DFT-HSE06 run on cubic perovskite BaZrO3, Pd atom occupying a Zr lattice site (Pd(Zr)), 1 in 8 finished: calculated max. energy gap near E_F = 2.793 eV, calculated HOMO-LUMO energy gap ΔE_HL = 2.793 eV [experimental value: BaZrO3 (Pm-3m): optical gap = 4.76 eV (assuming an indirect gap, at an unstated temperature, from a Tauc plot of transmission, on a single crystal)]
r2SCAN+D3(BJ) run on In5GaSe3S3 (P1), neutral interstitial In (In(i)), 36-atom cell finished: calculated max. energy gap near E_F = 0.924 eV, calculated HOMO-LUMO energy gap ΔE_HL = 0.000 eV
optB88-vdW run on Sr4Ta2PN5 (P1), close pair finished: calculated max. energy gap near E_F = 1.847 eV, calculated HOMO-LUMO energy gap ΔE_HL = 1.847 eV
HSEsol+SOC run on WMoSe4 (R3m), neutral Mo vacancy, 24-atom cell finished: calculated max. energy gap near E_F = 0.548 eV, calculated HOMO-LUMO energy gap ΔE_HL = 0.052 eV [experimental value: Mo0.5W0.5Se2 (monolayer, P63/mmc): optical gap = 1.65 eV (monolayer, 12 K, photoluminescence)]
DFT-HSE06 run on Cu2CdSnS2Se2 (Fmm2), Bi atom occupying a Sn lattice site (Bi(Sn)), 1 in 4 (remark: doubtful: a hybrid seldom loses a moment, so this one has probably kept a false state from its start) finished: calculated max. energy gap near E_F = 0.653 eV, calculated HOMO-LUMO energy gap ΔE_HL = 0.000 eV, net μ_spin per cell = 0.000 Bohr magnetons, maximum local spin moment = 0.000 Bohr magnetons
DD-RSH-CAM run on zircon-type HfSiO4, vanadium atom occupying a Si lattice site, 1 in 8 (remark: doubtful) finished: calculated max. energy gap near E_F = 5.769 eV [experimental value: undoped HfSiO4 (amorphous): band gap = 6.0 eV]
RS-DDH run on V2Si2O7 (Fd-3m), S atom occupying an O lattice site (S(O)) (next to 4 V), 1 in 28 finished: calculated max. energy gap near E_F = 2.474 eV, calculated HOMO-LUMO energy gap ΔE_HL = 2.474 eV, net μ_spin per cell = 16 Bohr magnetons, maximum local spin moment = 1.692 Bohr magnetons
DFT-PBEsol run on ZnGaAlS4 (I-4), Bi atom occupying a Zn lattice site (Bi(Zn)), 1 in 5 finished: calculated max. energy gap near E_F = 1.765 eV, calculated HOMO-LUMO energy gap ΔE_HL = 0.121 eV
GAM run on cubic Hf3N4 (I-43d) finished: calculated max. energy gap near E_F = 0.953 eV, calculated HOMO-LUMO energy gap ΔE_HL = 0.953 eV [experimental value: band gap = 1.8 eV (at an unstated temperature, by x-ray absorption and emission)]
DFT-HSE06 run on ordered W0.25Mo0.75S1.5Te0.5 (Pm), neutral S vacancy defect (Vac(S)) (site 2 of 6), 24-atom cell finished: calculated max. energy gap near E_F = 0.544 eV, calculated HOMO-LUMO energy gap ΔE_HL = 0.544 eV
DFT-PBEsol run on Ge2Si (P-3m1), Al atom occupying a Ge lattice site (Al(Ge)) (site 1 of 4), 1 in 24 finished: calculated max. energy gap near E_F = 0.304 eV, calculated HOMO-LUMO energy gap ΔE_HL = 0.000 eV
DFT-HSE06 run on Mg3Cd3S5Se (Pm), neutral antisite Cd on the Mg sublattice (Cd(Mg)) (site 2 of 3), 24-atom cell finished: calculated max. energy gap near E_F = 2.455 eV, calculated HOMO-LUMO energy gap ΔE_HL = 2.455 eV
r2SCAN+D3(BJ) run on La3AgSnS7 (P63), P atom occupying a S lattice site (P(S)) (site 2 of 3), 1 in 14 (remark: doubtful) finished: calculated max. energy gap near E_F = 1.142 eV
DFT-HSE06 run on GaBPSb (P3m1) finished: calculated max. energy gap near E_F = 1.280 eV, calculated HOMO-LUMO energy gap ΔE_HL = 1.280 eV
evGW@r2SCAN run on In3Ga3PAs5 (Cm), Al substituting for Ga (site 2 of 3), 1 in 9 finished: calculated max. energy gap near E_F = 0.907 eV, calculated HOMO-LUMO energy gap ΔE_HL = 0.907 eV
DFT-r2SCAN run on Ag2CuPO4 (P1), neutral Cu vacancy defect (Vac(Cu)), 32-atom cell finished: calculated max. energy gap near E_F = 0.290 eV, calculated HOMO-LUMO energy gap ΔE_HL = 0.000 eV
DFT-HSE06 run on InAl2As3 (P3m1), neutral As vacancy defect (Vac(As)) (site 3 of 6), 36-atom cell finished: calculated max. energy gap near E_F = 0.363 eV, calculated HOMO-LUMO energy gap ΔE_HL = 0.000 eV, maximum local spin moment = 0.077 Bohr magnetons
r2SCAN+D3(BJ)-ATM run on Sr2H3NO6 (P-62m), P atom occupying a N lattice site (P(N)), 16.7% P finished: calculated max. energy gap near E_F = 3.390 eV, calculated HOMO-LUMO energy gap ΔE_HL = 3.390 eV
HISS run on Ge2As2Te5 (P-3m1), Sn atom occupying a Ge lattice site (Sn(Ge)), 12.5% Sn finished: calculated max. energy gap near E_F = 0.543 eV, calculated HOMO-LUMO energy gap ΔE_HL = 0.543 eV
DFT-HSE06 run on La2ZnO4 (C2/m), S substituting for O (site 4 of 4), 4.17% S finished: calculated max. energy gap near E_F = 4.345 eV, calculated HOMO-LUMO energy gap ΔE_HL = 4.345 eV
DFT-HSE06 run on SnZrS3 (Pnma) finished: calculated max. energy gap near E_F = 1.716 eV, calculated HOMO-LUMO energy gap ΔE_HL = 1.716 eV [experimental value: band gap = 1.21 eV (powder, optical measurement)]
DFT-PBEsol run on NaMgSO4F (C2/c), neutral F vacancy, 32-atom cell finished: calculated max. energy gap near E_F = 3.634 eV, calculated HOMO-LUMO energy gap ΔE_HL = 0.805 eV
HSE06+D3(BJ) run on InGa7Te3Se5 (P3m1), neutral Te-on-Se antisite (site 1 of 5), 48-atom cell finished: calculated max. energy gap near E_F = 1.023 eV, calculated HOMO-LUMO energy gap ΔE_HL = 1.023 eV
DD-RSH-CAM run on Ga3AlSiO8 (Cm) finished: calculated max. energy gap near E_F = 7.007 eV, calculated HOMO-LUMO energy gap ΔE_HL = 7.007 eV
HISS run on H2P2ZrO6, F substituting for O in a sheet, 1 in 18 finished: calculated max. energy gap near E_F = 5.614 eV, calculated HOMO-LUMO energy gap ΔE_HL = 1.467 eV, net μ_spin per cell = 1 Bohr magnetons, maximum local spin moment = 0.491 Bohr magnetons
DD-RSH-CAM run on chalcopyrite CuGaS2 (I-42d) finished: calculated max. energy gap near E_F = 2.713 eV, calculated HOMO-LUMO energy gap ΔE_HL = 2.713 eV [experimental value: band gap = 2.4 eV]
HSE06+D3(BJ) run on BiSbSe2Te (P-1) finished: calculated max. energy gap near E_F = 0.839 eV, calculated HOMO-LUMO energy gap ΔE_HL = 0.839 eV [experimental value: BiSbSe2Te (alloy, R-3m): band gap = 0.16 eV (300 K, onset of infrared transmittance)]
GW (G₀W₀@HSE06) run on spinel CdIn2O4 (Fd-3m) finished: calculated max. energy gap near E_F = 2.823 eV, calculated HOMO-LUMO energy gap ΔE_HL = 2.823 eV
AM05 run on Ga2Te3 (I41md), Ti substituting for Ga, 1 in 12 (remark: doubtful) finished: calculated max. energy gap near E_F = 0.589 eV, calculated HOMO-LUMO energy gap ΔE_HL = 0.000 eV [experimental value: undoped Ga2Te3 (F-43m): band gap = 1.3 eV]
r2SCANh run on K2GeCl6 (I4/m), neutral K vacancy defect (Vac(K)), 36-atom cell finished: calculated max. energy gap near E_F = 2.710 eV, net μ_spin per cell = 1 Bohr magnetons, maximum local spin moment = 0.056 Bohr magnetons
DFT-HSE06 run on K5AuI4 (I4/mmm), neutral K vacancy defect (Vac(K)) (next to 4 Au and 2 I), 30-atom cell (remark: doubtful) finished: calculated max. energy gap near E_F = 2.913 eV, net μ_spin per cell = 0.000 Bohr magnetons, maximum local spin moment = 0.000 Bohr magnetons
r2SCAN+rVV10 run on PbBrI (Pnma), In atom occupying a Pb lattice site (In(Pb)), 1 in 8 finished: calculated max. energy gap near E_F = 1.333 eV, calculated HOMO-LUMO energy gap ΔE_HL = 0.465 eV